Calculated properties

According to DFT (PBEsol), LaScNb2O8 [I-4, tetragonal] has a harmonic mean of the directional hole effective masses of 1.695 m0.
According to PBE+D2, a nanosheet of InScSTe2 (remark: doubtful: it includes the strain energy of another functional's geometry) has a ΔHf of -0.76 eV per atom.
At the MACE-MPA-0 (machine-learned potential) level, Mn2Cd2AsPI2 [P3m1] (1 + 1 superlattice) shows a ΔHf of -0.12 eV per atom.
At the LAK level, Hf3Zr3C2N2 [R32, rhombohedral] (1 + 1 superlattice) shows a calculated band-gap energy of 0.00 eV.
According to DFT (PBEsol), In3GaAl2Sb3As3 [Pmm2, orthorhombic] (1 + 1 superlattice) has an average volume per atom of 28.5 Å^3/atom.
At the DFT (PBE) level, HfMoCN [P3m1, trigonal] (3 + 3 superlattice) shows a ΔHf of -0.43 eV per atom.
At the PET-OMat-S (machine-learned potential) level, FeCoB2 [Pbcm, orthorhombic] (2 + 2 superlattice) (remark: not the ground state) shows a GH of 130.2 GPa, a Hill Young's modulus EH of 336.6 GPa, a Voigt-Reuss-Hill Poisson ratio ν_VRH of 0.292, a polycrystalline longitudinal sound velocity of 7.858 km/s, a transverse wave speed cT in a polycrystalline solid of 4.257 km/s and a θD^el of 710.7 K.
At the DFT (PBEsol) level, In2Al2SbAsP2 [Pmm2, orthorhombic] (2 + 2 superlattice) shows a ΔHf of -0.26 eV per atom.
According to MACE-MPA-0 (machine-learned potential), TiWAl2Co2 [P-4m2, tetragonal] (2 + 2 superlattice) has a B0 of 187 GPa.
According to DFT (PBEsol), Cs2SnBr3Cl3 [R3m, rhombohedral] (1 + 1 superlattice) has a ΔHf of -1.50 eV per atom.
According to SevenNet-l3i5 (machine-learned potential), rock-salt ScN [Fm-3m, cubic] has a B0 of 198 GPa. Experimentally, it has a bulk modulus of 221 GPa (powder, synchrotron XRD in a diamond anvil cell to 53.9 GPa).
At the PW91 level, a nanosheet of SnBiSbTe4 (two layers, turned 180°, Te over a deeper Te) (remark: doubtful) shows an ionization energy of 4.85 eV.
At the PET-MAD-S 1.6 (machine-learned potential) level, TiTaN2 [P-6m2, hexagonal] shows a ΔHf of -1.64 eV per atom.
According to DFT (PBEsol), TaNbC [P3m1, trigonal] has a mean density of states in a window of roughly ±0.4 eV centred on EF of 0.390 states/eV per atom.
At the DFT (r2SCAN) level, BaAuBi [P63/mmc] shows a B0 of 44 GPa.
At the WC level, V2CP MAX phase shows a mean density of states in a window of roughly ±0.4 eV centred on EF of 0.493 states/eV per atom.
According to PET-OMAD-S (machine-learned potential), Al2AsP [Pmmn, orthorhombic] (4 + 4 superlattice) has a ΔHf of -0.30 eV per atom.
According to DFT (r2SCAN), a nanosheet of InTe has an ionization energy of 5.72 eV.
At the HSE06@PBE level, a nanosheet of SnSe2 (two layers, parallel, Se over a deeper Se) shows a calculated band-gap energy of 1.24 eV.
At the DFT (PBEsol) level, SnMoNi6 [P2_1/m, monoclinic] (2 + 2 superlattice) shows an average nearest-neighbor distance around Mo (CN = 12) of 2.538 Å and an average nearest-neighbor distance around Sn (CN = 12) of 2.603 Å.
According to PBE+D3(BJ), a nanosheet of In2Te3 (two layers, parallel, Te over In) has a mean density of states in a window of roughly ±0.2 eV centred on EF of 0.526 states/eV per atom and an adhesion energy between the two layers of 0.357 J/m2.
At the PBE0@PBE level, SrCd2As2 [P-3m1, trigonal] shows a calculated band-gap energy of 1.41 eV.
According to DFT (PBE), Li2VSe2 [Fmm2] has a mean density of states in a window of roughly ±0.4 eV centred on EF of 0.513 states/eV per atom, a spin polarization near EF of 78.39 % and a largest local magnetic moment (spin contribution) of 2.398 μB.
According to DFT-LDA, Mn2S2TeSe [P2/m, monoclinic] (2 + 2 superlattice) has a calculated band-gap energy of 0.00 eV.